Computed values

TiZrTaSe6 in P3m1, +1.5% biaxial strain in the (0001) plane
functional: rVV10
volume: 24.2 Å³ per atom

WCo$_{2}$Cu in I4/mmm
functional: DFT (PBEsol)
volume: 11.6 Å³ per atom

CdHg4Te5 in I-4
functional: PET-OMAD-S (machine-learned potential)
volume: 34.6 Å³ per atom

Pb4SeTe3 in R-3m
functional: DFT (PBEsol)
volume: 32.1 Å³ per atom

CsGeO$_{6}$I in P312
functional: LAK
volume: 16.8 Å³ per atom

HfZr$_{2}$Au in P4/mmm
functional: HISS
volume: 21.5 Å³ per atom

BaMgGe in P4/nmm
functional: AM05
volume: 28.0 Å³ per atom
lab value: volume = 28.42 Å³/atom (diffraction)

CsLuTeSe in R3m
functional: PET-MAD-S 1.6 (machine-learned potential)
volume: 34.4 Å³ per atom

InGa$_{3}$N$_{3}$As in Cm
functional: GFN1-xTB (tight binding)
volume: 15.8 Å³ per atom

Ru2CuAl in Pmmm
functional: PET-OMAD-S (machine-learned potential)
volume: 12.8 Å³ per atom

NbCu$_{2}$ in I4/mmm
functional: SevenNet-0 (machine-learned potential)
volume: 14.1 Å³ per atom

hafnium disulphide (HfS$_{2}$) in R$\bar{3}$m
functional: r2SCAN+D3(BJ)+SOC
volume: 22.8 Å³ per atom

YZnGa in P6$_{3}$mc, at 12 GPa
functional: PET-OMAD-S (machine-learned potential)
volume: 17.1 Å³ per atom

RbLiZnS2 in I-4m2
functional: DFT (PBEsol)
volume: 20.9 Å³ per atom

AgFe$_{2}$IO$_{6}$ in R3
functional: r2SCAN meta-GGA
volume: 12.3 Å³ per atom

Ca4Pt in Pm-3m
functional: MACE-MPA-0 (machine-learned potential)
volume: 36.9 Å³ per atom

TiAg in Pmma
functional: EAM (force field)
volume: 17.7 Å³ per atom
lab value: TiAg (P4/mmm): volume = 17.17 Å³/atom (diffraction)

GeSiO$_{4}$ in Cmmm
functional: PET-OMAD-S (machine-learned potential)
volume: 8.6 Å³ per atom

HfSnPtSe$_{6}$ in R3, (0001) biaxial strain, ε = +2.4%
functional: r2SCAN+rVV10
volume: 25.4 Å³ per atom

GaPSSe3 in P1
functional: PET-OMat-S+D3(BJ) (machine-learned potential)
volume: 24.2 Å³ per atom

B2 AlIr in Pm-3m
functional: DFT (PBEsol)
volume: 13.4 Å³ per atom

Ca$_{4}$BiS$_{2}$Br in I4/mmm
functional: BEEF-vdW
volume: 28.4 Å³ per atom

LaNi$_{4}$Si in Cmmm
functional: HSE06 hybrid DFT
volume: 14.1 Å³ per atom

Ag2Co5 in I4/mmm
functional: r2SCAN meta-GGA
remark: doubtful: it relaxed to a cell whose proportions differ from the given one's by over 8%
volume: 12.8 Å³ per atom

CsRbBr$_{4}$ in C2/m
functional: DFT (PBEsol)
volume: 42.3 Å³ per atom

Mg3Y in Pm-3m
functional: HSE06 hybrid DFT
volume: 25.4 Å³ per atom

SrCu$_{2}$O$_{4}$ in Pmna
functional: PET-OMAD-S (machine-learned potential)
volume: 13.6 Å³ per atom

YCO in C2/m
functional: AM05
volume: 13.9 Å³ per atom

MgO in Fm-3m, +1.5% uniaxial strain along [111]
functional: HSE06 hybrid DFT
volume: 9.4 Å³ per atom
lab value: unstrained MgO (Fm-3m): volume = 9.35 Å³/atom (300 K, diffraction)

Ga$_{2}$Al$_{4}$N$_{3}$As$_{3}$ in Pmm2
functional: PET-OMAD-S (machine-learned potential)
volume: 15.7 Å³ per atom

Nb3IrPt2 in P4/mmm
functional: HSE06 hybrid DFT
volume: 15.9 Å³ per atom

tetragonal BaPdGeSi2 in #107
functional: OFR2
volume: 20.2 Å³ per atom